Simulation summary

At the rev-vdW-DF2 level, NaFeO2 (sodium ferrite) in Pna21 shows an a of 5.679 Å, a lattice parameter b of 7.026 Å and a lattice constant c of 5.412 Å. As measured, NaFeO2 (Pna21) has a = 5.672, b = 7.136, c = 5.377 Å (diffraction, on the paper's own axes).